Within DFT-LDA, tetragonal CS2 (space group P42/mnm, #136) (P = 4 GPa) is found to have a calculated VBM–CBM gap of 1.56 eV. tetragonal O6Pb2ReZn (space group I4/m, #87) was studied in HSE06 hybrid DFT, where its calculated VBM–CBM gap equals 0.00 eV. Within GW (G0W0@r2SCAN), orthorhombic ordered PbSe0.5Te0.5 (space group Imma, #74) is found to have a calculated VBM–CBM gap of 0.50 eV. As measured, PbSe0.5Te0.5 (alloy, Fm-3m) has a band gap of 0.3 eV (300 K, optical gap). tetragonal Br2K4O (space group I4/mmm, #139) (under uniaxial strain of +3% in the [110] direction, other dimensions fixed) was studied in HSE06@PBE, where its calculated VBM–CBM gap equals 2.48 eV.